Computed values

LaGdGeN2O2 (P3m1, trigonal) by PBEsol -> volume 16.9 Å³/atom
ordered Mg0.5Zn0.5Se (P3m1, trigonal) by PBEsol -> volume 24.2 Å³/atom
A15 Cr3Ir, under an applied pressure of 5 GPa by r²SCAN -> volume 12.0 Å³/atom; vs lab value: Cr3Ir (Pm-3n) at ambient pressure: volume = 12.85 Å³/atom (diffraction)
Co7Ge (Fm-3m, cubic) by r²SCAN -> volume 11.2 Å³/atom
Pd3TaTeSe7 (Pm, monoclinic), uniaxial strain ∥ [001]: -1.2% by rVV10 -> volume 22.8 Å³/atom
Cr3WTi2C6 (C2/m, monoclinic), uniaxial strain ∥ [010]: -1.5% by BEEF-vdW -> volume 9.4 Å³/atom
KScNb2O6 (I-42m, tetragonal) by LAK -> volume 12.5 Å³/atom
MnFeGe2 (P4/mmm, tetragonal), ε_biax = -1.5% in the (100) plane by MACE-MPA-0 (machine-learned potential) -> volume 12.0 Å³/atom
rock-salt gallium phosphide (Fm-3m, cubic) by PET-MAD-S 1.6 (machine-learned potential) -> volume 16.7 Å³/atom; vs lab value: GaP (F-43m): volume = 20.24 Å³/atom (diffraction)
magnesium oxide (R3m, rhombohedral) by revTPSS -> volume 12.0 Å³/atom; vs lab value: MgO (Fm-3m): volume = 9.34 Å³/atom (diffraction)
Pd5NiGe4 (Pm, monoclinic), uniaxial strain ∥ [100]: -0.75% by PBEsol -> volume 15.2 Å³/atom
B2 barium sulfide, under an applied pressure of 6 GPa by HSE06 -> volume 25.2 Å³/atom; vs lab value: BaS (Fm-3m) at ambient pressure: volume = 32.58 Å³/atom (diffraction)
Zn2GaSn (Pmma, orthorhombic) by PBEsol -> volume 18.4 Å³/atom
Al2W3Ni (C2, monoclinic), under an applied pressure of 8 GPa by EAM (force field) -> volume 15.4 Å³/atom
alpha-PbO2-type tin dioxide (Pbcn, orthorhombic), ε_biax = -4.5% in the (100) plane by PET-OMAD-S+D3(BJ) (machine-learned potential) -> volume 11.3 Å³/atom; vs lab value: unstrained SnO2 (P42/mnm): volume = 11.92 Å³/atom (diffraction)
Mn6Te5S (R32, rhombohedral) by MS1 (remark: not the ground state; doubtful: it relaxed to a cell whose proportions differ from the given one's by over 8%) -> volume 23.6 Å³/atom